First-principles data

ordered Hf0.5Ti0.5N in P-6m2 by PBE -> Debye temperature from elastic constants 582.4 K
ordered In0.75Al0.25P in Cm, (010) face, 6.2 Å thick layer by PBE -> surface energy σ 0.68 J/m^2
SeV in P6_3/mmc, (11-20) face, 3.6 Å thick layer by PBEsol (remark: not the ground state) -> net magnetic moment μ 1.10 μB/atom
ordered Hf0.5Zr0.5Se2 in C2/m, two-dimensional crystal, 2L by LDA -> ionization energy 5.69 eV
β-NOTa in P2_1/c, (001) face, 5.2 Å thick layer by PBE -> average nearest-neighbor distance 1.929 Å, slab thickness d between the centres of the outermost atoms 4.545 Å, separation of the closest pair of atoms 1.909 Å
ordered Al0.5In0.25Ga0.25Sb in P-42m by r2SCAN -> electron band mass 0.13 m_e
SnSi2CGe2 in P3m1, under -2% of biaxial strain in the (0001) plane (on the ordered crystal's own axes) by r²SCAN+D3(BJ)-ATM -> computed energy gap between occupied and unoccupied states 0.000 eV
Al5NiPt2Ru2 in P4mm, neutral Pt vacancy defect (next to 8 Al, 5 Pt and 1 Ru), 40-atom supercell by PBE -> electronic DOS in a window of about ±0.4 eV centered on the Fermi energy 0.437 states/eV per atom
AsI3 in R-3 by r²SCAN+D3(BJ) -> V/N 38.3 A^3/atom; vs experiment: volume = 40.19 Å³/atom (diffraction)
bct In, (001) face, 6.7 Å thick layer by WC (remark: doubtful: it includes the strain energy of another functional's geometry) -> surface energy σ 0.47 J/m^2; vs experiment: In (I4/mmm): mean surface energy = 0.63 J/m² (generally measured just below melting point)
chalcopyrite GaLiSe2, (110) face, 8.3 Å thick layer by HSE06@PBE -> ionization energy 6.68 eV
CsPt3RbS4 in Fmm2 by PBEsol -> V/N 25.7 A^3/atom
CdInO4Sc in R3m by r2SCAN -> computed largest gap near E_F 1.731 eV, computed energy gap between occupied and unoccupied states 1.731 eV
ordered Sn0.25Ge0.75Te0.125S0.125Se0.75 in Cm by rVV10 -> directional harmonic mean hole mass ⟨1/m_h*⟩⁻¹ 0.438 m_e, alloy formation enthalpy from the Pm parent compounds SnGe3SSe3 and SnGe3TeSe3 2.161 meV atom⁻¹
Mg2O3Zn in P-3m1, (10-10) face, 10.3 Å thick layer by LDA -> ionization energy 4.18 eV
NbO5Ta in P2/m, As on the O site (site 5 of 6), doped with 5% arsenic by r2SCAN -> maximum local spin moment 0.398 μB
CaINiP in R3m by PBE+D3(BJ) -> ΔH_f -0.83 eV/atom
dhcp Co in P6_3/mmc, (0001) face, 13.9 Å thick layer by LDA -> electronic DOS in a window of about ±0.2 eV centered on the Fermi energy 0.902 states/eV per atom, spin polarization near E_F -58.80 %, maximum local spin moment 1.667 μB
BaPbS2 in P2_1/c by PET-OMat-S (machine-learned potential) -> Debye temperature from elastic constants 175.4 K
CNTiV in R3m, neutral N vacancy defect, 28-atom supercell by PBEsol -> mean outward NN displacement Δr around the defect 0.093 Å, greatest distance moved by any host atom 0.120 Å
4H-Ge, (0001) face, H-passivated thin film, t = 6.6 Å by PBE (remark: doubtful: it includes the strain energy of another functional's geometry) -> surface energy γ relative to the bulk crystal and gas-phase H2 0.273 J/m^2
NbSe2Te2W in P-6m2, neutral Se vacancy defect, 24-atom supercell, elemental reference states by MACE-MPA-0 (machine-learned potential) (remark: doubtful: it includes the strain energy of another functional's geometry) -> E_form 3.00 eV
ordered W0.5Mo0.5Se2 in C2/m by LDA -> computed minimum vertical band gap 1.170 eV; vs experiment: W0.5Mo0.5Se2 (alloy, P63/mmc): smallest direct gap = 1.6 eV (80 K, reflectance)
Ag3Au in Pmmn, (001) face, 5.0 Å thick layer by PBE (remark: doubtful: the k-mesh, or the interpolation on it, may be too coarse) -> electronic DOS in a window of about ±0.2 eV centered on the Fermi energy 0.270 states/eV per atom